Computed values

| Formula | Symmetry | System | Theory | Remark | Computed electronic band gap [eV] | observed |
|---|---|---|---|---|---|---|
| trigonal Ti5NbCN5 | P3m1 | - | vdW-DF2 | - | 0.00 | - |
| orthorhombic Mg3Hf3NiPd5 | Cmm2 | at 8 GPa | HSE | - | 0.00 | - |
| CSi2 | I41/amd | - | WC | - | 0.00 | - |
| orthorhombic In3GaSe4 | Cmcm | on the lattice of In3GaTe4 | HSE | - | 1.48 | - |
| Cs2SrH4 | I4/mmm | on the lattice of Cs2CaH4 | GGA-PBEsol | - | 2.48 | - |
| orthorhombic Rb2PdF2Cl2 | Pmm2 | - | evGW@r2SCAN | - | 5.81 | - |
| primitive-mixed CuAu Cu2ZnSnS4 | - | - | LDA | - | 0.00 | - |
| rhombohedral MgZnSe2 | R-3m | +2% biaxial strain in the (0001) plane | r2SCANh | - | 1.34 | - |
| orthorhombic Ga3PAs2 | Imm2 | on the lattice of Al3PAs2 | HSE | - | 1.76 | - |
| rock-salt NaF | - | +3% biaxial strain in the (111) plane, other dimensions held | HSEsol | - | 8.15 | unstrained NaF (NaCl structure, Fm-3m): band gap 11.6 eV |
| CuSnSb | P3m1 | - | HSEsol | - | 0.00 | - |
| chalcopyrite LiInTe2 | I-42d | - | HSE | - | 2.26 | band gap 1.46 eV (chalcopyrite) |
| SbSeCl | P3m1 | - | LDA | - | 0.65 | - |
| rock-salt SnTe | - | - | r²SCAN | doubtful: the gap is so narrow that the bands may be crossed or inverted | 0.13 | band gap 0.18 eV (rock salt) |
| Ba3MgN2O | P4/mmm | - | HSE | - | 0.85 | - |
| IrO2 | P42/mnm | +2% uniaxial strain along [110] | mBEEF | - | 0.00 | unstrained IrO2 (rutile, P42/mnm): band gap 0 eV (metallic, no gap) |
| rhombohedral LaGaCO | R-3m | - | DD-RSH-CAM | - | 1.60 | - |
| trigonal Hf2TiSiC4 | P3m1 | - | B3LYP | - | 2.14 | - |
| orthorhombic CaAg2GeS4 | I222 | +1.5% uniaxial strain along [100], other dimensions held | GGA-PBEsol | doubtful: the gap is so narrow that the bands may be crossed or inverted | 0.05 | - |
| rock-salt CaTe | Fm-3m | - | B3LYP | - | 2.71 | optical gap 4.1 eV |
| cubic Mg3Y | Pm-3m | - | HSE | - | 0.00 | - |
| NbW5V2 | I4/mmm | - | HSE | - | 0.00 | - |
| tetragonal Ca2Zn3S4Se | I-4m2 | - | HSE | - | 3.06 | - |
| monoclinic Sc2GaAlN4 | P2/m | +2% uniaxial strain along [100], other dimensions held | B3PW91 | doubtful: the step to a band edge, which was taken from another method's bands, may not hold here | 2.69 | - |